orthorhombic GeSc2SeTe3 (010) (Imm2, no. 44), film thickness 8.8 Å; PBE; EA 4.08 eV
Ga3AlP2As2 (Cm), (010) surface, 9.9 Å film; PBE; EA 4.28 eV
rhombohedral Al4P2AsSb (11-20) (R3m, no. 160), film thickness 8.1 Å; r2SCAN+D3(BJ); EA 4.22 eV
orthorhombic ordered Sn0.5Si0.5 (100) (Pmma, no. 51), slab thickness 10.5 Å, H-passivated; PBE+D3(BJ); EA 3.68 eV
β-tellurium dioxide, sheet, layer count 1; PBEsol+D3(BJ); EA 3.14 eV
zinc-blende indium phosphide (110) (F-43m, no. 216), film thickness 4.2 Å; LDA; EA 3.92 eV; vs measured: electron affinity 4.4 eV ((110) face, derived from the photoelectric threshold)
In2TeSe, sheet; HSEsol (remark: doubtful); EA 4.17 eV
orthorhombic magnesium silicon nitride (100), film thickness 5.3 Å; PBE; EA 2.54 eV
monoclinic Bi3SbTe6 (Pm, no. 6), sheet, layer count 1; PBE+D3(BJ); EA 4.31 eV
magnesium metasilicate (MgSiO3), (100) film, ~10 Å thick, indexed on the ordered crystal's axes, outermost Si replaced by Ge; vdW-DF2; EA 4.40 eV
trigonal ordered Cd0.5Zn0.5S (11-20) (P3m1, no. 156), film thickness 7.9 Å; PBE+D3; EA 4.01 eV
beta-Y2Si2O7 (C2/m), (110) surface, 10.7 Å film; PBE0@PBE; EA 1.33 eV
orthorhombic LiC (010) (Immm, no. 71), film thickness 21.7 Å; r²SCAN; EA 3.43 eV
monoclinic zirconium dioxide (010) (P2_1/c, no. 14), film thickness 10.4 Å; HSE06@PBE; EA 1.29 eV; vs measured: ZrO2 (phase not stated): electron affinity 2.4 eV
alpha-cristobalite silica (001), film thickness 7.0 Å; rev-vdW-DF2; EA 4.35 eV; vs measured: SiO2 (phase not stated): electron affinity 0.9 eV
alpha-Mg3Bi2 (P-3m1), (11-20) surface, 4.7 Å film; r²SCAN; EA 3.37 eV
Rh2O3(II)-type indium(III) oxide (100), film thickness 8.0 Å; PBEsol; EA 4.69 eV; vs measured: In2O3 (Ia-3): electron affinity 4.5 eV
Al4TeSeS2, sheet; HSE06@PBE (remark: doubtful); EA 3.71 eV
gallium selenide (GaSe), neutral V_Se in a sheet, 36-atom simulation cell; HSE06 (remark: doubtful); EA 4.51 eV
1T-hafnium disulfide (P-3m1, no. 164), sheet, 3 monolayers; r2SCAN+D3(BJ); EA 5.12 eV
monoclinic CdZnCl2Br2 (Cm, no. 8), sheet, 2 monolayers; r2SCAN+D3(BJ); EA 3.55 eV
tetragonal SnSSe (110) (I4_1md, no. 109), film thickness 7.9 Å; LDA; EA 5.32 eV
monoclinic WSSe (Cm, no. 8), sheet, 3 monolayers; revPBE (remark: doubtful); EA 3.80 eV
orthorhombic niobium(V) oxide (Nb2O5) (Pmmn, no. 59), (010) facet, film thickness 19.3 Å; PBEsol; EA 4.68 eV; vs measured: Nb2O5 (phase not stated): electron affinity 4.25 eV (from conduction band minimum versus vacuum)